{"compound": "KHg", "space_group": "#2", "method": "r²SCAN", "average volume per atom [A^3/atom]": 37, "experiment": "volume = 36.73 Å³/atom (diffraction)"}
{"compound": "Y3Rh4Zn", "space_group": "R-3m", "method": "r²SCAN", "average volume per atom [A^3/atom]": 18}
{"compound": "LaMg2Zn2Sn2", "space_group": "#166", "method": "r²SCAN", "average volume per atom [A^3/atom]": 23}
{"compound": "CuZn2WO6", "space_group": "P21/c", "method": "r2SCAN+U", "average volume per atom [A^3/atom]": 11}
{"compound": "Sr2ScTaS6", "space_group": "#14", "method": "r²SCAN", "average volume per atom [A^3/atom]": 23}
{"compound": "La6Bi2Te3Se", "space_group": "#12", "method": "r2SCAN+rVV10", "average volume per atom [A^3/atom]": 34}
{"compound": "Fr2NiP2", "space_group": "#63", "method": "r2SCAN+rVV10", "average volume per atom [A^3/atom]": 31}
{"compound": "In2TiBr2Cl4", "space_group": "C2/m", "method": "r2SCAN+U+rVV10", "average volume per atom [A^3/atom]": 27}
{"compound": "K2HgSnPo4", "space_group": "#121", "method": "r2SCAN+rVV10", "average volume per atom [A^3/atom]": 36}
{"compound": "Cs4Hg3Cl10", "space_group": "#139", "method": "r2SCAN+rVV10", "average volume per atom [A^3/atom]": 31}
{"compound": "CaZnGe2O6", "space_group": "C2/c", "method": "r²SCAN", "average volume per atom [A^3/atom]": 13, "experiment": "volume = 12.01 Å³/atom (298 K, diffraction)"}
{"compound": "Au3InGaSb", "space_group": "#11", "method": "r²SCAN", "average volume per atom [A^3/atom]": 21}